r²SCAN+rVV10 predicts that K3BP2 (space group P21/c) has a formation energy of -0.53 eV/atom.
Boltzmann equation in PET-MAD, on a structure that the potential relaxed and DFT didn't predicts that Ba4AgPbP (space group I212121, no. 24) (temperature: 300) has a mean lattice thermal conductivity at 300 K by the Boltzmann equation in a learned potential of 0.32 W/(m K), a lattice thermal conductivity in its best direction at 300 K by the Boltzmann equation in a learned potential of 0.36 W/(m K), a lattice thermal conductivity in its worst direction at 300 K by the Boltzmann equation in a learned potential of 0.28 W/(m K), a ratio of the best direction's lattice thermal conductivity to the worst's at 300 K by the Boltzmann equation in a learned potential of 1.28, a mean lattice thermal conductivity with one isotope of each element at 300 K by the Boltzmann equation in a learned potential of 0.32 W/(m K) and a mean width of the phonons, as a share of their frequency, at 300 K by the Boltzmann equation in a learned potential of 7.1 %.
r2SCAN predicts that LiGaTeS (space group I212121, no. 24) has a theoretical band gap of 2.60 eV.
r²SCAN+rVV10 predicts that Hg2CdSe (space group P4/mmm, no. 123) has a formation energy of -0.15 eV/atom.
r²SCAN+rVV10 gives BiBeHBO4(OH) (space group P1, no. 1) a volume of 9.3 Å³/atom.
r²SCAN+rVV10 predicts that TiSn2O4 (space group P42/mbc, no. 135) has a density-of-states mass of the electrons of 1.93 mₑ, an electron mass in the lightest direction of 1.06 mₑ, an electron mass in the heaviest direction of 3.73 mₑ, an electrons' distance to the next band at their edge of 0.15 eV, a density-of-states mass of the holes of 2.77 mₑ and a hole mass in the lightest direction of 1.00 mₑ.
r²SCAN+rVV10 predicts that Rb4BeP2 (space group R-3m) has a formation energy of -0.49 eV/atom.
r²SCAN+D4 gives HgMoO4 (space group C2/c) (remark: without LO-TO splitting) a highest zone-center phonon frequency of 931 cm-1.
r2SCAN gives CsZrBrCl6 (space group P-1, no. 2) a theoretical least direct gap of 2.35 eV.
HSE06 gives CaBiO2Cl (space group P21/m) a theoretical band gap of 4.64 eV.
PBEsol+DMFT at 600 K with a fixed double counting, paramagnetic predicts that C14 Laves phase ScTc2 (space group P63/mmc) (double counting: fixed, kelvin: 600) has a paramagnet's gap by DMFT of 0.0 eV, a mass enhancement by DMFT of 1.1, an electronic heat capacity coefficient γ by DMFT, per formula unit of 10.2 mJ/(mol K²), a paramagnet's largest lasting local moment along one axis by DMFT of 0.2 μB and a largest instantaneous local moment along one axis by DMFT of 1.75 μB. Measurements on ScTc2 (P63/mmc) find a band gap of 0 eV (a metal, no gap).
r2SCAN predicts that LiIrS2 (space group Pnma, no. 62) has a volume of 15.1 Å³/atom.
optB86b-vdW gives Li9Cu4Cl7 (space group Cmmm) a volume of 16.4 Å³/atom.
r2SCAN predicts that wulfenite (lead(II) molybdate) (space group I41/a, no. 88) has a mean electron effective mass of 1.17 m_e.
r2SCAN gives Cs2TlScCl6 (space group Fm-3m, no. 225) a density-of-states mass of the holes of 1.944 mₑ, a holes' distance to the next band at their edge of 0.93 eV, a ratio of the heavier carrier's mean mass to the lighter one's of 9.23 and a mean mass of the heavier carrier of 7.72 mₑ.
PBEsol gives LiHgBi (space group F-43m) a phonon-limited resistivity at 300 K along the best direction of 16.48 μΩ cm, a ratio of the highest to the lowest resistivity by direction of 1.00 and a resistivity at 300 K of a square wire 8 nm wide of 64.3 μΩ cm.